Computed values

At the PBEsol level, WC-type zirconium monosulfide (#187) (+2% biaxial strain in the (10-10) plane) shows a volume of 18 Å³ per atom. Experiment gives unstrained ZrS (P4/nmm) a volume of 19.88 Å³/atom (diffraction).

At the LDA level, NbRu3Si4 (#146) shows a density of states within about 0.2 eV of the Fermi level of 0.543 states/eV per atom.

According to r2SCAN, BaINSr (#187) has a formation energy of -1.4 eV per atom.

At the PBEsol level, La4ZrPb3O4 (I4mm) shows a density of states within about 0.4 eV of the Fermi level of 0.443 states/eV per atom.

According to LDA+SOC, Fe2MnNi (#123) (at 2.5 GPa) has a magnetic moment of 1.6 μB per atom.

According to OFR2, FeMn2Si (#216) (remark: not the ground state; doubtful) has a formation energy of -0.4 eV per atom.

According to PBEsol, Ba2I2MgO2 (#139) has a bulk modulus of 24 GPa.

At the r2SCAN level, AsAu2S4Sb (#1) shows a longest distance from S to its first shell of neighbours of 2.761 Å.

At the PBEsol level, Ag3Ni2Rh (#123) shows a transverse speed of sound in a polycrystal of 2.303 km/s and an elastic Debye temperature of 319.8 K.

At the PET-MAD-S 1.6 (machine-learned potential) level, Al6PdY2 (#164) (remark: without LO-TO splitting) shows a highest zone-center phonon of 324 cm⁻¹.

According to PBEsol, LuScAu2O6 (P2/m) (+1.5% biaxial strain in the (100) plane) has a lowest optical phonon at the zone centre (negative if imaginary) of 59.23 cm⁻¹.

According to PET-OMat-S+D3(BJ) (machine-learned potential), AlGaN4Sc2 (#12) (at 2 GPa) has a volume of 10 Å³ per atom.

At the G0W0+BSE level, K2HgSe2 (I4/mmm) shows a binding energy of the lowest direct exciton of 0.784 eV and a refractive index at 589 nm with excitons of 2.066.

At the N12 level, RhSn2 (#225) (+2% biaxial strain in the (001) plane) shows a lowest optical phonon at the zone centre (negative if imaginary) of 133.6 cm⁻¹.

According to PBEsol, PSr (#12) has a formation energy of -0.9 eV per atom.

According to PET-OMat-S (machine-learned potential), Bi3In4Ni4Sb (#215) has a transverse speed of sound in a polycrystal of 1.772 km/s and an elastic Debye temperature of 211.3 K.